At the LDA level, rhombohedral BaSiF₆ (barium hexafluorosilicate) (No. 166) shows an average volume per atom of 12.3 A^3/atom. When BaSiF6 (R-3m) is measured, the volume is 13.08 Å³/atom (diffraction).
At the r2SCAN level, rhombohedral Bi (R-3m) (-1.5% uniaxial strain along [1-100]) shows an average volume per atom of 36.6 A^3/atom. Experiment gives unstrained Bi (R-3m) a volume of 35.39 Å³/atom (diffraction).
At the LDA level, tetragonal AgH₂N (No. 113) shows an average volume per atom of 8.4 A^3/atom.
At the HSE06 level, monoclinic GaAlInBP₄ (No. 6) shows an average volume per atom of 19.0 A^3/atom.
At the vdW-DF2 level, NbVW (P4/nmm) shows an average volume per atom of 16.8 A^3/atom.
According to vdW-DF3-opt2, orthorhombic intermetallic WTaNbMo₃ (No. 35) has an average volume per atom of 16.3 A^3/atom.
According to r2SCAN, hexagonal NaBrF₂ (No. 194) has an average volume per atom of 18.1 A^3/atom.
At the r2SCAN+D3(BJ) level, BeS (P-3m1) (-2% biaxial strain in the (0001) plane) shows an average volume per atom of 15.1 A^3/atom.